compound & space group & method & result & expt. \\
\hline
La2 Pd6 Sb1 & C2/m & DFT-r2SCAN & elastic modulus c46 -6.0 GPa & - \\
Mg1 O6 Si1 Te1 & P3̄1c & DFT-r2SCAN & elastic modulus c11 377 GPa; elastic modulus c12 141 GPa; elastic modulus c13 56.6 GPa; elastic modulus c33 188 GPa; elastic modulus c44 64.2 GPa; elastic modulus c15 -2.6 GPa & - \\
Ir1 La1 & Cmcm & DFT-r2SCAN & elastic modulus c11 124 GPa; elastic modulus c12 71.2 GPa; elastic modulus c13 76.4 GPa; elastic modulus c22 114 GPa; elastic modulus c23 90.9 GPa; elastic modulus c33 130 GPa & - \\
Ge2 La5 Sb2 & Cmce & r2SCAN+rVV10 & elastic modulus c11 108 GPa; elastic modulus c12 16.2 GPa; elastic modulus c13 19.2 GPa; elastic modulus c22 85.3 GPa; elastic modulus c23 19.3 GPa; elastic modulus c33 86.3 GPa & - \\
Au1 C1 V2 & R3̄m & DFT-r2SCAN & elastic modulus c11 347 GPa; elastic modulus c12 101 GPa; elastic modulus c13 145 GPa; elastic modulus c33 347 GPa; elastic modulus c44 93.7 GPa; elastic modulus c14 25.1 GPa & - \\
MgAg8In2 & C2/m & DFT-r2SCAN & elastic modulus c46 -0.5 GPa & - \\
Ni7(TeO3)6Cl2 & R-3 & r2SCAN+U & elastic modulus c15 -3.4 GPa & - \\
In1 P1 Pd3 & P1 & DFT-r2SCAN & elastic modulus c45 0.6 GPa; elastic modulus c46 3.7 GPa; elastic modulus c56 -1.6 GPa & - \\
NaCl-type sodium iodide & - & r2SCAN+rVV10 & elastic modulus c11 41.0 GPa; elastic modulus c12 7.9 GPa; elastic modulus c44 8.3 GPa & C11 = 30.07 GPa (300 K), C12 = 8.8 GPa (295 K), C44 = 7.4 GPa (295 K) \\
Ag2 F6 P1 & C2/c & DFT-r2SCAN & elastic modulus c44 0.6 GPa; elastic modulus c55 9.0 GPa; elastic modulus c66 8.1 GPa; elastic modulus c15 20.0 GPa; elastic modulus c25 7.0 GPa; elastic modulus c35 -1.7 GPa & - \\
As1 C1 Hf2 & P6₃/mmc & DFT-r2SCAN & elastic modulus c11 300 GPa; elastic modulus c12 95.6 GPa; elastic modulus c13 124 GPa; elastic modulus c33 351 GPa; elastic modulus c44 155 GPa & - \\
Al2 Pt3 Ti1 & Pmmm & DFT-r2SCAN & elastic modulus c44 79.2 GPa; elastic modulus c55 99.2 GPa; elastic modulus c66 88.3 GPa & - \\
Co3 Fe3 Ga2 & Pmmm & DFT-r2SCAN & elastic modulus c11 344 GPa; elastic modulus c12 60.1 GPa; elastic modulus c13 150 GPa; elastic modulus c22 328 GPa; elastic modulus c23 145 GPa; elastic modulus c33 200 GPa & - \\
In2 Ir3 Zr2 & R3̄m & DFT-r2SCAN & elastic modulus c11 256 GPa; elastic modulus c12 125 GPa; elastic modulus c13 116 GPa; elastic modulus c33 239 GPa; elastic modulus c44 46.9 GPa; elastic modulus c14 16.4 GPa & - \\
Au8 Cu2 In1 & C2/m & DFT-r2SCAN & elastic modulus c44 26.8 GPa; elastic modulus c55 13.6 GPa; elastic modulus c66 33.4 GPa; elastic modulus c15 -8.5 GPa; elastic modulus c25 5.0 GPa; elastic modulus c35 1.8 GPa & - \\
InGaBi & P21/m & r2SCAN+rVV10 & elastic modulus c46 -5.2 GPa & - \\